1. monoclinic Hf$_3$NbN$_4$ (C2/m), under biaxial strain of +2.4% in the (010) plane: DFT (PBEsol) maximum distance from N to its first-shell neighbors 2.350 angstrom, (010) out-of-plane strain -1.562 %
2. orthorhombic TiVO$_4$ (Pmn2$_1$), under biaxial strain of +0.5% in the (001) plane: DFT (PBE) net magnetic moment μ 0.17 μB/atom
3. hexagonal TiHfSi (P6$_3$/mmc): PET-MAD-S 1.6 (machine-learned potential) volume per atom 16.7 Å^3/atom
4. Sc3C2F (P-3m1): TASK theoretical bandgap energy 1.07 eV
5. molybdomenite (lead selenite): r2SCAN+rVV10 volume per atom 15.5 Å^3/atom; vs lab value: volume = 15.93 Å³/atom (diffraction)
6. tetragonal AgLaO$_2$ (I4$_1$/amd), at the lattice parameters of AgNdO$_2$: DFT (PBE) theoretical bandgap energy 0.29 eV
7. GeSiCSn (Pmm2), at 16 GPa: PBE+D3 volume per atom 16.1 Å^3/atom
8. tetragonal TiNbAl$_6$ (P4/mmm): DFT (PBEsol) (remark: without LO-TO splitting) top zone-centre optical mode 357 1/cm